Ca2Nb2O7 in Cmc21, No. 36 by BEEF-vdW => average electron effective mass 1.33 m0
CsRb2MgBr5 in Immm, No. 71, +1.5% biaxial strain in the (100) plane, other dimensions held by r2SCAN+D3(BJ) => strain energy E_s 2.228 meV/atom, avg. in-plane stress (+ = tension) 0.623 GPa
Sr6HfO8 in Fm-3m, No. 225 by r2SCAN+rVV10 => V/N 17.2 A^3/atom
Ti3In3Al2 in P-62m, No. 189 by DFT-LDA => DOS near E_F (about ±0.2 eV) 0.856 states/eV per atom
TaTiN2 in P31m, No. 157 by DFT (PBEsol) => C33 607.1 GPa, C44 138.9 GPa, Poisson's ratio (Voigt–Reuss–Hill average) 0.276, aggregate compressional wave velocity V_P 6.966 km s⁻¹, transverse acoustic velocity v_T in polycrystalline form 3.878 km s⁻¹, θ_D from elastic constants 582.4 K
ZrTi2O6 in Cm, at 5 GPa by r2SCAN meta-GGA => longest Zr–neighbour distance in the first coordination sphere 2.330 Å, volume change -2.644 %
FrCs4HBr4 in I4/m, +1.5% uniaxial strain along [100] by DFT (PBEsol) (remark: without LO-TO splitting) => highest-frequency Γ mode without LO–TO splitting 395 cm^-1
Hf4AgC2S in P-6m2, No. 187 by optB88-vdW => DOS near E_F (about ±0.2 eV) 0.517 states/eV per atom
Ba2HgO2Cl2 in C2/m by HSE06 hybrid DFT => calculated smallest valence-to-conduction band gap at the same k-point 5.539 eV
ScTiRh4Ge4 in Cmmm, No. 65 by DFT-LDA (remark: doubtful: it includes the strain energy of another functional's geometry) => excess enthalpy over a mechanical mixture of I4/mmm ScRh2Ge2 and I4/mmm TiRh2Ge2 0.949 meV/atom
Sc3NiIn2 in P4/mmm, No. 123 by DFT (PBEsol) (remark: without LO-TO splitting) => highest-frequency Γ mode without LO–TO splitting 260 cm^-1
Hg4SeTe3 in R-3m, No. 166 by DFT (PBEsol) => formation enthalpy -0.07 eV atom⁻¹
CdHg2ZnS4 in R3m, No. 160 by HSE06 hybrid DFT => calculated smallest valence-to-conduction band gap at the same k-point 1.243 eV
Mg5SeS2Te2 in Imm2, No. 44 by PBEsol+D3(BJ) => V/N 26.9 A^3/atom
LiRhIn2 in Fm-3m, No. 225 by MACE-MPA-0 (machine-learned potential) => softest optical mode frequency at q = 0 (negative if unstable) 117.0 cm^-1
Ni2CuSn in I4/mmm, No. 139, +2% biaxial strain in the (001) plane by HSE06 hybrid DFT (remark: doubtful: it relaxed to a cell whose proportions differ from the given one's by over 8%) => DOS near E_F (about ±0.2 eV) 0.380 states/eV per atom, mean magnitude of the group velocity on the Fermi surface 8.819 10⁵ m/s, strain energy E_s 0.679 meV/atom, avg. in-plane stress (+ = tension) -0.064 GPa
Pd2PtCu in P4/mmm, on the lattice of Pd2PtAu by r2SCAN meta-GGA => softest optical mode frequency at q = 0 (negative if unstable) 70.34 cm^-1
BeCdSe2 in P-4m2, No. 115, +1% biaxial strain in the (001) plane, other dimensions held by B3PW91 => calculated smallest valence-to-conduction band gap at the same k-point 2.767 eV
KRbAu2 in P4/mmm, No. 123 by r2SCAN meta-GGA => calculated bandgap energy 0.16 eV
Cu3Au-type TiIr3, +2% biaxial strain in the (111) plane, other dimensions held by MACE-MPA-0 (machine-learned potential) => strain energy E_s 25.58 meV/atom, avg. in-plane stress (+ = tension) 13.22 GPa
Sr2PtPd3 in R-3m by vdW-DF3-opt2 => V/N 20.0 A^3/atom
AuNiIn in F-43m, No. 216 by LDA+SOC => DOS near E_F (about ±0.2 eV) 0.687 states/eV per atom
PtRuCuAl3 in Pmm2, No. 25 by DFT (PBEsol) => softest optical mode frequency at q = 0 (negative if unstable) 109.2 cm^-1, total EPC strength λ 0.312, mean free path l_e of conduction electrons at 300 K 6.844 nm
TiIr in Cmmm by r2SCAN meta-GGA => V/N 14.8 A^3/atom [expt.: TiIr (P4/mmm): volume 14.74 Å³/atom (diffraction)]
Cd3MgSeTe3 in Pmm2, No. 25 by PET-OMAD-S (machine-learned potential) => B_0 40 GPa
Ca2HgZnS4 in R3m, No. 160 by r2SCAN meta-GGA => V/N 26.6 A^3/atom
Zn2Cd3Se2Te3 in Imm2, No. 44, at 2 GPa by r2SCAN+D4 (remark: doubtful) => average ε_∞ 7.263, directionally averaged long-wavelength refractive index 2.695
MoN2 in P63/mmc, No. 194, at 15 GPa by DFT (PBEsol) (remark: without LO-TO splitting) => highest-frequency Γ mode without LO–TO splitting 1215 cm^-1
Y2Rh3Zn in R-3m, No. 166 by PET-MAD-S 1.6 (machine-learned potential) => Voigt–Reuss–Hill shear modulus 54.37 GPa, VRH-averaged elastic modulus E 143.5 GPa, C11 220.9 GPa, C12 79.91 GPa, C13 93.39 GPa, C33 221.7 GPa
Sc2RuFe in P4/mmm, No. 123 by DFT (PBEsol) (remark: doubtful) => mean magnitude of the group velocity on the Fermi surface 2.895 10⁵ m/s
NbCd2Ag in P4/mmm, No. 123 by r2SCAN meta-GGA => V/N 18.7 A^3/atom
Na2CuPS4 in I-4, No. 82 by DFT (PBEsol) => formation enthalpy -0.70 eV atom⁻¹